DFT (r2SCAN) run on FeAsF₆ (R-3) (remark: not the ground state; without LO-TO splitting) finished: highest Γ-point phonon frequency = 555 cm⁻¹
DFT (r2SCAN) run on Zn₅S₃Te₂ (C2) finished: harmonic mean of the directional hole effective masses = 0.380 m0, Γ-point frequency of the computational cell's topmost phonon branch = 309.4 cm⁻¹
MACE-MPA-0 (machine-learned potential) run on LaLuCu2O2Te2 (P4mm) finished: bulk modulus B0 = 70 GPa
RS-DDH run on Zn₃MoO₆ (R3) finished: calculated Eg = 3.43 eV
HISS+SOC run on InGa2Te2Se (Cm), -3% biaxial strain in the (001) plane finished: calculated Eg = 1.89 eV
MACE-MPA-0 (machine-learned potential) run on Ba6MgZnO8 (R32) finished: VRH shear modulus G = 31.51 GPa, E_VRH = 81.76 GPa, Γ-point frequency of the computational cell's topmost phonon branch = 615.4 cm⁻¹, Ba₃ZnO₄–Ba₃MgO₄ mixing energy (R-3c endmembers as reference) = 0.710 meV/atom, ν (Hill average) = 0.297, longitudinal acoustic velocity (polycrystalline average) = 4.444 km s⁻¹
DFT-PBEsol run on hexagonal close-packed Ru, -3% uniaxial deformation along [11-20] finished: lowest zone-center optical phonon frequency (negative if imaginary) = 196.8 cm⁻¹
DFT-PBEsol run on NaLaSn₂O₆ (R3) finished: lowest zone-center optical phonon frequency (negative if imaginary) = 15.83 cm⁻¹, mean clamped-ion dielectric constant = 4.610, directionally averaged long-wavelength refractive index = 2.147, ne − no = -0.040
DFT-PBEsol run on SrAl₂Te₄ (Cccm) finished: mean atomic volume = 32.1 Å3/atom
PET-OMat-S (machine-learned potential) run on CdHgBi₂As₂ (Pm) finished: lowest zone-center optical phonon frequency (negative if imaginary) = 40.02 cm⁻¹
PET-OMAD-S (machine-learned potential) run on HfV₂Ga₄ (I4/mmm) finished: E_f = -0.40 eV/atom
hybrid DFT (HSE06) run on Y₃AgAuIn (I4/mmm) finished: mean atomic volume = 24.6 Å3/atom
SevenNet-l3i5 (machine-learned potential) run on NiAuAl2 (P3m1) finished: C44 = 28.20 GPa, ν (Hill average) = 0.423, longitudinal acoustic velocity (polycrystalline average) = 4.378 km s⁻¹, S-wave velocity of the polycrystalline material = 1.601 km s⁻¹, θD from elastic constants = 216.3 K
DFT (r2SCAN) run on BaNi₃Ga₂ (P6/mmm) finished: ρλ along the c-axis = 8.432 10⁻¹⁶ Ω m²
vdW-DF3-opt2 run on CsBaHgSb (F-43m) finished: C44 = 15.96 GPa, ν (Hill average) = 0.264, longitudinal acoustic velocity (polycrystalline average) = 2.508 km s⁻¹, S-wave velocity of the polycrystalline material = 1.419 km s⁻¹, θD from elastic constants = 138.9 K
SCAN run on BaHfIrAl (F-43m) finished: onset of the high-absorption region (α ≥ 10/μm) = 0.918 eV, optical reflectance for 589 nm light = 61.62 %, refractive index n (λ = 589 nm) = 4.632, 589 nm extinction coefficient = 4.069, refractive index n (λ = 193 nm) = 1.690, 193 nm extinction coefficient = 2.534
DFT-PBEsol run on CdBe₃S₂Te₂ (Pm) finished: total (electronic + ionic) dielectric constant = 9.3
SCAN+rVV10 run on CsKLiP (R3m) (remark: doubtful: it relaxed to a cell whose proportions differ from the given one's by over 8%) finished: E_f = -0.42 eV/atom
PBEsol+DMFT run on RhNiAl₂ (Fm-3m) finished: largest lasting magnetic moment of any d shell in the paramagnetic regime = 0.103 Bohr magnetons, largest equal-time local magnetic moment of any d shell = 1.088 Bohr magnetons, quasi-particle mass in units of the bare band mass = 1.185
hybrid DFT (HSE06) run on SrFeCoSi₂ (I-4m2) (remark: without LO-TO splitting) finished: highest Γ-point phonon frequency = 437 cm⁻¹
DFT-PBEsol run on MgCdZn₃S₅ (R3m) finished: total (electronic + ionic) dielectric constant = 8.8
DFT (r2SCAN) run on BaCdO₂ (P3₁21) finished: average electron effective mass = 0.42 m0
TASK run on NaLiGa₂Se₄ (I-4) finished: harmonic mean of the directional hole effective masses = 0.688 m0
LAK run on Ba₂CrTaSO₅ (I4mm) (remark: not the ground state) finished: net magnetic moment μ = 0.30 Bohr magnetons per atom
vdW-DF-cx run on Pd₃B (P6₃22) finished: DOS near EF (about ±0.2 eV) = 0.345 states/eV per atom
DFT-PBEsol run on MgCu₂GeSeTe₃ (Cm) finished: mean atomic volume = 26.4 Å3/atom
DFT-PBEsol run on B-type Sc2O3 (C2/m), -0.75% uniaxial strain along [001] finished: mean atomic volume = 10.9 Å3/atom; vs observed: unstrained Sc2O3 (Ia-3): volume 11.89 Å³/atom (296 K, diffraction)
Stillinger-Weber (force field) run on Hg₂Zn₃Se₄Te (R3m), 4 GPa (remark: without LO-TO splitting) finished: highest Γ-point phonon frequency = 335 cm⁻¹
DFT-PBEsol run on La₄Se₃O₄ (Amm2), -2.4% biaxial strain in (010), no Poisson relaxation (remark: doubtful: the k-mesh, or the interpolation on it, may be too coarse) finished: mean clamped-ion dielectric constant = 11.93
DFT (r2SCAN) run on Na2PbI4 (Cmmm), -1.2% biaxial strain in the (001) plane finished: calculated Eg = 3.15 eV
DFT-PBEsol run on NaLuPo₂ (R-3m), +0.8% uniaxial deformation along [11-20] finished: mean atomic volume = 32.2 Å3/atom
DFT (r2SCAN) run on GdSeF (P4/nmm), in the GdSF lattice finished: net magnetic moment μ = 2.33 Bohr magnetons per atom